Crystal	Symmetry	Case	Functional	Remark	top zone-centre optical mode [1/cm]	observed
triclinic Sr2In2Si2PN5	#1	-	MACE-MPA-0+D3(BJ) (machine-learned potential)	without LO-TO splitting	774	-
trigonal HfV2SiC4	#156	-	SevenNet-l3i5 (machine-learned potential)	doubtful: it relaxed to a cell whose proportions differ from the given one's by over 8%; without LO-TO splitting	858	-
hexagonal CsAcO2	#194	-	PBEsol	without LO-TO splitting	393	-
rhombohedral BaLa2SnO6	#146	+3% uniaxial strain along [0001], other dimensions held	PBEsol	without LO-TO splitting	543	-
trigonal Sc2GaN3	#164	-	PBEsol	without LO-TO splitting	647	-
monoclinic ZrMoGe2Si2	#12	-	PBEsol	without LO-TO splitting	312	-
monoclinic CaSnAs2O8	#12	on the lattice of CaSnP2O8	PBEsol	without LO-TO splitting	937	-
trigonal GeSn6C	#156	-1.2% biaxial strain in the (0001) plane	PET-MAD-S 1.6 (machine-learned potential)	without LO-TO splitting	541	-
monoclinic Zn7S4TeSe2	#8	-	HSE06	without LO-TO splitting	325	-
orthorhombic NbNi2	#71	-	r2SCAN	without LO-TO splitting	239	-
ZrPd3Si2	P6/mmm	-	r2SCAN	without LO-TO splitting	402	-
Cs2BaCaZnSe4	Cm	-	r2SCAN	without LO-TO splitting	262	-
tetragonal Cs2HgGeSe4	#121	-2.4% uniaxial strain along [110]	r2SCAN	without LO-TO splitting	266	-
tetragonal ordered Zr2.5Ti0.5Sn	#139	+3% shear strain between [001] and [110]	r2SCAN	without LO-TO splitting	207	-
tetragonal BeHg2Zn2Se5	#119	+1.2% uniaxial strain along [100]	r2SCAN	without LO-TO splitting	467	-
tetragonal LaNiPdAs2	#119	+0.5% biaxial strain in the (110) plane	PBEsol	without LO-TO splitting	235	-
rhombohedral ordered InAs0.8Sb0.2	#160	at 1 GPa	PET-OMAD-S (machine-learned potential)	without LO-TO splitting	222	-
Zr8AlIn	P4/m	-	PBEsol	without LO-TO splitting	276	-
MgCdZnSe3	P63mc	-	r2SCAN	without LO-TO splitting	323	-
tetragonal W3Al4	#139	on the lattice of W3Si4	r2SCAN	without LO-TO splitting	427	-
tetragonal Hf4PtPd	#123	-	HSE06	without LO-TO splitting	176	-
hexagonal aluminum nitride	#194	-	r2SCAN	without LO-TO splitting	806	AlN (F-43m): highest zone-centre phonon = 646 cm⁻¹ (film, infrared spectroscopic ellipsometry)
monoclinic Sn3S2Se4	#8	-	PET-OMat-S+D3(BJ) (machine-learned potential)	without LO-TO splitting	294	-
tetragonal gallium niobate	#119	-	PBEsol	without LO-TO splitting	668	-